r2SCAN run on tetragonal Cu8Ge (I4/mmm, No. 139) finished: lattice constant a = 7.615 Å, lattice constant c = 3.684 Å, density = 9.033 g/cm³, mean distance to the nearest neighbour = 2.520 Å, shortest distance from Ge to its first shell of neighbours = 2.556 Å, longest distance from Ge to its first shell of neighbours = 2.583 Å
OFR2 run on B82 Ni2In finished: energy of formation = -0.04 eV/atom
HSE06@PBE run on cubic Ca3WO6 (Fm-3m, No. 225) finished: computed band gap = 4.60 eV; vs measured: Ca3WO6 (P21/c): band gap = 3.6 eV (powder, diffuse reflectance)
vdW-DF-C09 run on La2OsIrSi4 (Amm2) (remark: doubtful: it includes the strain energy of another functional's geometry) finished: energy of formation = -0.83 eV/atom
BEEF-vdW run on NbO (I-4m2) finished: energy of formation = -1.49 eV/atom; vs measured: NbO (Pm-3m): formation enthalpy = -405.8 kJ/mol (298 K)
GW (G₀W₀@r2SCAN) run on tetragonal Li2BaNb2O7 (I4/mmm, No. 139), keeping the Li2SrNb2O7 lattice finished: computed band gap = 3.01 eV
r2SCAN-L run on monoclinic ZrSe3 (P21/m, No. 11), +1% isotropic strain within the (001) plane finished: onset of strong absorption (10 per μm) = 1.657 eV, reflectance at 589 nm = 32.48 %, refractive index at 589 nm = 3.549, extinction coefficient at 589 nm = 0.577, refractive index at 193 nm = 1.182, extinction coefficient at 193 nm = 2.083
SevenNet-l3i5 (machine-learned potential) run on trigonal MgCd5O6 (P31m, No. 157) finished: volume = 16.2 Å³/atom
WC run on Na2Nb2SeS5 (Cm), on the lattice of Ag2Nb2SeS5 finished: density of states within about 0.2 eV of the Fermi level = 0.208 states/eV per atom
r2SCAN run on tetragonal Ba3Sc2Cu2O5S2 (I4/mmm, No. 139), +0.5% isotropic strain within the (110) plane finished: hole mass (harmonic mean over directions) = 1.310 m_e, energy relative to the unstrained cell = 0.345 meV/atom, mean in-plane stress, positive in tension = 0.883 GPa
BLYP run on vacancy-ordered double perovskite Cs2SnCl6 (Fm-3m, No. 225) finished: shear modulus (Hill average) = 3.47 GPa, Young's modulus (Hill average) = 8.98 GPa, elastic constant C11 = 10.96 GPa, elastic constant C12 = 5.31 GPa, elastic constant C44 = 3.99 GPa
PBEsol run on trigonal Y2Se3 (P-3m1, No. 164), +0.75% [1-100]/[0001] shear strain finished: computed smallest direct gap = 1.478 eV
PET-MAD-S 1.6 (machine-learned potential) run on tetragonal Ta5Ga3 (I4/mcm, No. 140), +1.6% isotropic strain within the (110) plane finished: energy relative to the unstrained cell = 8.169 meV/atom, mean in-plane stress, positive in tension = 4.877 GPa
PBEsol run on tetragonal TaIr2Al5 (I4/mmm, No. 139), keeping the TaCo2Al5 lattice finished: density of states within about 0.2 eV of the Fermi level = 0.143 states/eV per atom, shear modulus (Hill average) = 139.8 GPa, Young's modulus (Hill average) = 353.6 GPa, elastic constant C11 = 423.6 GPa, elastic constant C12 = 183.6 GPa, elastic constant C13 = 175.1 GPa
OFR2 run on monoclinic HfTaW2C4 (C2/m, No. 12) finished: density of states within about 0.2 eV of the Fermi level = 0.219 states/eV per atom
LDA run on cubic MgTaRuAu (F-43m, No. 216), keeping the MgTaRuIr lattice finished: density of states within about 0.2 eV of the Fermi level = 0.746 states/eV per atom, mean Fermi velocity = 3.887 10⁵ m/s
r2SCAN+SOC run on tetragonal NbMo8 (I4/mmm, No. 139) finished: density of states within about 0.2 eV of the Fermi level = 0.525 states/eV per atom
PBEsol+SOC run on tetragonal Ru4CoAu4 (I4/mmm, No. 139) finished: computed band gap = 0.00 eV
r2SCAN run on monoclinic SnO2 (P21/c, No. 14) (remark: doubtful) finished: hole mass (harmonic mean over directions) = 3.349 m_e
r2SCAN+rVV10 run on rhombohedral CdS (R3m, No. 160), -3% strain applied along the [1-100] axis finished: computed smallest direct gap = 1.452 eV; vs measured: unstrained CdS (P63mc): band gap = 2.42 eV (bulk)
rev-vdW-DF2 run on triclinic C52H46O4 (P-1, No. 2), pressure: 4 GPa finished: computed smallest direct gap = 1.815 eV
HSE03 run on orthorhombic SrSn2Se3 (Immm, No. 71) finished: computed band gap = 0.86 eV
r2SCAN run on Ta2MoRu8Ni (P3m1) finished: energy of formation = 0.08 eV/atom
HSE06 run on rhombohedral Mn3Fe2Co2 (R3m, No. 160) finished: volume = 9.9 Å³/atom
PBEsol run on monoclinic CaBiTe2Br (C2/m, No. 12) finished: hole mass (harmonic mean over directions) = 1.532 m_e
r2SCAN+D3(BJ) run on monoclinic C12H8AgN5O3 (C2, No. 5), pressure: 2 GPa finished: volume = 9.6 Å³/atom; vs measured: C12H8AgN5O3 (C2) at ambient pressure: volume = 11.46 Å³/atom (293 K, diffraction)
BEEF-vdW run on tetragonal Co4ZnIn3 (P4/mmm, No. 123) finished: energy of formation = 0.14 eV/atom
HLE17 run on rhombohedral Ba4IrO6 (R-3c, No. 167) finished: largest spin moment on one atom = 0.598 μB
r2SCAN+D3(BJ) run on monoclinic Lu2Br5 (P21/m, No. 11), -3% strain applied along the [010] axis finished: lattice constant a = 8.017 Å, lattice constant b = 3.692 Å, lattice constant c = 13.18 Å, density = 6.383 g/cm³, mean distance to the nearest neighbour = 2.784 Å, shortest distance from Lu to its first shell of neighbours = 2.741 Å
MACE-MPA-0 (machine-learned potential) run on tetragonal CaZrO3 (I4/mcm, No. 140) finished: energy of formation = -3.34 eV/atom; vs measured: CaZrO3 (Pnma): formation enthalpy = -1766.9 kJ/mol (298 K)
HSE06 run on hexagonal Al2O3 (P63/mmc, No. 194) finished: volume = 9.0 Å³/atom; vs measured: Al2O3 (R-3c): volume = 8.49 Å³/atom (298 K, diffraction)
PBEsol run on tetragonal Hg5Cu3 (P4/mmm, No. 123) (remark: without LO-TO splitting) finished: top optical phonon = 152 cm-1